Compound  Space group  System  Method  Remark  EA [eV]  lab value
vacancy-ordered double perovskite Cs2SnCl6 (111)  -  6.2-Å-thick slab  DFT (r2SCAN)  -  3.62  -
ScGe2SbSe5  #156  freestanding sheet, 1 monolayer  DFT (r2SCAN)  doubtful  4.08  -
beta-InSe  #194  freestanding sheet, 1 monolayer  HSE06@PBE  -  4.13  InSe (layered, R3m): electron affinity = 4.45 eV (few layers)
PbSiGe2 (11-20)  #160  4.2-Å-thick slab  DFT (PBEsol)  -  4.42  -
Hf2ZrSe6  #12  freestanding sheet, 1 monolayer  PBE+D3(BJ)  -  5.04  -
Hf3ZrS8  -  sheet  DFT (r2SCAN)  -  5.14  -
SnHfO4  Cmmm  (100) surface, 13.5 Å film  DFT (r2SCAN)  -  5.76  -
ordered In0.6Al0.4P (100)  #119  4.0-Å-thick slab  DFT (PBEsol)  -  3.85  -
ScGaN2  P3m1  (11-20) surface, 6.7 Å film  PW91  -  2.51  -
monoclinic HfO2 (010)  #14  5.2-Å-thick slab  RPBE  -  1.26  HfO2 (phase not stated): electron affinity = 2.7 eV
ordered Mg0.2Zn0.8S (11-20)  #160  7.6-Å-thick slab  PBEsol+D3(BJ)  -  3.09  -
ordered Zr0.5Ti0.5O2 (100)  #51  3.9-Å-thick slab  DFT (PBE)  -  4.20  -
ordered In0.5Ga0.5Se0.5Te0.5  #160  freestanding sheet, 3 ML  HSE06@PBE  doubtful  4.89  -
AgCuClBr (11-20)  #156  6.0-Å-thick slab  DFT (PBEsol)  -  4.09  -
Ge2N2O (010)  #36  8.7-Å-thick slab  DFT (PBEsol)  -  4.94  -
ordered In0.5Al0.5GaS3 (010)  #8  7.4-Å-thick slab  HSE06@PBE  -  4.35  -